Calculated properties

crystal  symmetry  system  experiment  theory  remark  computed band gap [eV]
ZnHgSeTe  P3m1  -  -  HSE06  -  0.2
fluorite-type CuAl2  Fm-3m  -  CuAl2 (CuAl2 type, I4/mcm): band gap 0 eV (a metal, no gap)  WC+SOC  -  0.0
CuBiSeTe  R3m  -  -  PBE+D3(BJ)  -  0.2
Co4Hf4Si7  I4/mmm  +3% biaxial strain in the (001) plane  -  PBE  -  0.0
La2YLuO6  Pm  on the lattice of La2YScO6  -  HSE03  -  4.4
ordered Zr0.5Ti0.5O2  Pc  on the lattice of HfZrO4  unstrained Zr0.5Ti0.5O2 (alloy, Pbcn): band gap 3.65 eV (diffuse reflectance at room temperature)  HSE06  -  4.4
Cd2GaTaAs4  Pmm2  -  -  r²SCAN  -  0.2
FeNi2Zn  Pmmm  -  -  LDA  -  0.0
ordered Hf0.25Ti0.75O2  Pm  +1% biaxial strain in the (001) plane  -  HSEsol  -  4.4
ordered Hf0.5Zr0.5O2  P-4m2  +2.25% shear strain between [110] and [001]  -  PW91  -  4.3
InGa2P3  I-4m2  -  -  PBE  -  1.2
LiVO2  I41/amd  -  -  r²SCAN  -  0.0
α-NaS  -  +2.4% biaxial strain in the (0001) plane, other dimensions held  -  PBE  -  0.9
CdZnIn4O8  F-43m  +1.5% uniaxial strain along [001]  -  revPBE  -  1.2
tetragonal perovskite SrRuO3  I4/mcm  -  SrRuO3 (Pnma): band gap 0 eV (a metal, no gap)  HSE06  -  0.0
HfZrSn2O8  Cmm2  -  -  PBEsol  -  2.3
BiSb3Se2Te3S  Cm  +2.4% shear strain between [010] and [100]  -  HSE06@PBE  -  0.0
Hf3TiVN5  Imm2  +2% uniaxial strain along [010]  -  PBEsol  doubtful  0.0
wurtzite AlSb  -  -  AlSb (zincblende, F-43m): band gap 1.6 eV (0 K)  PBE  -  1.0
ordered GaSe0.5S0.5  -  free-standing 2D crystal  -  PBEsol  -  2.3
zinc blende BeS  F-43m  +1.5% uniaxial strain along [001], other dimensions held  unstrained BeS (F-43m): band gap 5.5 eV  HSE06@PBE  -  4.1
In2Ge2O7  Fd-3m  at 2 GPa  In2Ge2O7 (C2/m) at ambient pressure: band gap 4.43 eV  PBEsol  -  1.4
LaSc2S4I  P4/mmm  -2% uniaxial strain along [100]  -  MS2  -  1.0
BiSbS3  R3m  on the lattice of BiSbSe3  -  PBEsol  -  0.4
MoSSe  P-3m1  -  MoSSe (Janus 1H monolayer, P3m1): optical gap 1.75 eV (monolayer, 77 K, photoluminescence)  r²SCAN+rVV10  -  0.8
Ba3HfTi2O9  Cmmm  +2% uniaxial strain along [100]  -  PBE  -  1.9
CdZnS2  P-4m2  -  -  PBE+U  -  1.5
Cd5Sn  R32  +1% biaxial strain in the (0001) plane  -  LAK  -  0.0
BaMgTi2O6  R3m  -  -  r²SCAN0  -  5.1
Cd3SSeTe  Cc  -  -  HSE06@PBE  -  1.3
Ni2NBr  P3m1  at 10 GPa  -  r²SCAN+rVV10  -  0.0
B1 BaSe  -  -  band gap 3.7 eV  HSE06@PBE  -  2.7